PBEsol run on AlSbO4 (space group Cmcm, no. 63) (remark: doubtful: two programs disagree under PBEsol) finished: formation energy = -1.94 eV/atom
PET-MAD-S 1.6 (machine-learned potential) run on CdPbSnS3 (space group Pmn21) finished: bulk modulus = 41 GPa
r2SCAN run on wolframite TaInO4 (space group P2/c, no. 13) finished: calculated band gap = 4.26 eV
r2SCAN run on In2AuAgTe4 (space group Fmm2, no. 42) finished: density = 6.159 g/cm³, mean distance to the nearest neighbour = 2.668 Å, lattice constant a = 8.893 Å, lattice constant b = 9.001 Å, lattice constant c = 14.08 Å, mean distance from Au to its 3 nearest neighbours = 2.659 Å
PBEsol run on Mg2ZrO4 (space group C2/m) finished: volume = 12.9 Å³/atom
r2SCAN run on BaSn2S3 (space group I4/mmm) finished: mean electron effective mass = 0.17 m_e
r2SCAN+SOC run on CaPdZnGa (space group R3m) finished: density of states within about 0.2 eV of the Fermi level = 0.468 states/eV per atom, mean Fermi velocity = 6.373 10⁵ m/s
HSE06+D3(BJ) run on TeO2 (space group P42/mbc, no. 135) finished: lowest optical phonon at the zone centre (negative if imaginary) = -69.22 cm⁻¹
HSE06 run on La3SbAs2 (space group Immm, no. 71) finished: elastic Debye temperature = 269.8 K
PBEsol run on GaZnAuSr (space group R3m, no. 160) finished: lowest optical phonon at the zone centre (negative if imaginary) = 50.29 cm⁻¹
HSE12s run on GaSc3Se4Te2 (space group C2, no. 5) finished: calculated band gap = 0.67 eV
r2SCAN run on Cs2Li4Br5Cl (space group I-42m), +2.4% shear strain between [100] and [001] finished: static dielectric constant = 5.7
PBEsol run on BSiPN4 (space group R3, no. 146), under biaxial strain of +4.5% in the (10-10) plane finished: volume = 12.7 Å³/atom
HISS run on ZnSnO3 (space group R32) finished: calculated band gap = 4.08 eV; vs expt.: ZnSnO3 (R-3): band gap 3.7 eV (powder, optical absorption)
MACE-MPA-0 (machine-learned potential) run on CN (space group Pnnm, no. 58), under biaxial strain of +2.4% in the (010) plane finished: volume = 6.5 Å³/atom
r2SCAN run on Zr2YN3 (space group P-3m1, no. 164) finished: density of states within about 0.2 eV of the Fermi level = 0.260 states/eV per atom, shear modulus (Hill average) = 156.3 GPa, Young's modulus (Hill average) = 382.3 GPa, elastic constant C11 = 427.6 GPa, elastic constant C12 = 118.3 GPa, elastic constant C13 = 138.2 GPa